Simulation summary

We ran r2SCAN on the (11-21) surface of NaAg3Al2 (P6/mmm) and found that its electron work function is 4.11 eV. We ran r2SCAN on a (01-14) slab of Sc₃Cu₂Ga intermetallic (P-3m1, no. 164) and found that its surface energy per unit area is 1.40 J/m^2. When orthorhombic Ca2Si (Pnma) (gap: HSE06, wavelength: 589, thickness: 500) is calculated with an independent-particle absorption spectrum (r2SCAN, shifted to HSE06's gap), the computed optical absorption edge minus bandgap is 0.40 eV, the 589 nm refractive index is 4.56 and the birefringence at 589 nm is 1.073. Measurements on Ca2Si (Pnma) find a refractive index of 3.53 (film, transmission and reflection spectra). We ran r2SCAN on Tb₄C₂N (R-3m, no. 166) and found that its E_f is -0.85 eV per atom. When the strontium zinc oxide SrZn₂O₃ (Immm, no. 71) is calculated with HSE06, the computed Eg^dir is 3.62 eV, the computed Eg (with SOC) is 2.98 eV, the D_calc is 5.96 g/cm3 and the ΔE vs. competing phases is 45 meV per atom. We ran r2SCAN on Hf₃BN₂ (Immm, no. 71) and found that its G is 180.9 GPa and its tensile modulus is 434 GPa. We ran r2SCAN, from the optical spectrum on the hafnium zirconium carbide HfZr₂C₂ (C2/c, no. 15) and found that its plasma frequency ωp of the free electrons is 3.78 eV. When the gallium aluminum oxide Ga₃AlO₆ (P-1, no. 2) is calculated with r2SCAN, the E_f is -2.39 eV per atom.